La2MoO6 (I-42m): calculated and measured properties

Lattice constant c. Calculations give 16.24 Å with DFT (PBE), 16.14 Å with DFT (PBEsol) and 16.21 Å with DFT (r2SCAN). Experiment gives 15.99 Å (diffraction).

Volume. Calculations give 16.56 Å³/atom with DFT (r2SCAN), 16.57 Å³/atom with r²SCAN+U, 16.4 Å³/atom with SCAN, 16.49 Å³/atom with hybrid DFT (HSE06), 16.75 Å³/atom with PET-OMat-S (machine-learned potential), 16.48 Å³/atom with r²SCANh, 16.2 Å³/atom with DFT (PBEsol), 16.22 Å³/atom with WC, 16.49 Å³/atom with PBE0, 16.44 Å³/atom with r²SCAN+D4, 16.79 Å³/atom with DFT (PBE), 16.39 Å³/atom with r²SCAN+rVV10, 16.85 Å³/atom with PET-OMAD-S (machine-learned potential) and 16.89 Å³/atom with rMS-RPBEl. In the lab it is 14.85 Å³/atom (diffraction).

Band gap. Calculations give 5.93 eV with PBE0, 3.56 eV with DFT (PBE), 5.82 eV with GW (G₀W₀@r²SCAN), 3.86 eV with rMS-RPBEl, 5.96 eV with GW (G₀W₀@HSE06), 5.99 eV with evGW0@r²SCAN, 3.94 eV with r²SCAN+rVV10, 3.60 eV with PBEsol+U, 5.01 eV with hybrid DFT (HSE06), 3.70 eV with EV93, 4.00 eV with r²SCAN+U, 3.99 eV with SCAN, 3.56 eV with DFT (PBEsol) and 3.97 eV with DFT (r2SCAN). Experiment gives 3.65 eV (powder, absorption edge from reflection spectrum).

Lattice constant a. Calculations give 4.284 Å with DFT (r2SCAN), 4.251 Å with DFT (PBEsol) and 4.314 Å with DFT (PBE). Experiment gives 4.089 Å (diffraction).